DFT results

Formula	Space group	Method	Bulk modulus [GPa]	expt.
CsTi6Ge2Si4Te6	Fmmm	r2SCAN meta-GGA	35	-
Hf3CuBe2Ge3	P-62m	r2SCAN meta-GGA	146	-
Nb3C4	Pm-3m	r2SCAN meta-GGA	259	-
rutile niobium(IV) oxide	-	r2SCAN meta-GGA	254	NbO2 (phase not stated): bulk modulus 236 GPa (298 K, adiabatic)
Al3SnGeSb3	R3m	r2SCAN+rVV10	57	-
hafnium titanate	Pbcn	r2SCAN meta-GGA	203	HfTiO4 (columbite-type (alpha-PbO2), disordered cations, Pbcn): bulk modulus 147 GPa (ceramic, 300 K, high-pressure x-ray diffraction)
ZnBe7O8	Cmc21	r2SCAN meta-GGA	212	-
AcCdPO	R-3m	r2SCAN meta-GGA	83	-
Y3O4I	P4/mmm	r2SCAN meta-GGA	68	-
Tl6Ti2O6S	C2/m	r2SCAN+rVV10	20	-
RbNaMgCl4	Pnma	r2SCAN meta-GGA	14	-
CoGe2	Fm-3m	r2SCAN meta-GGA	141	-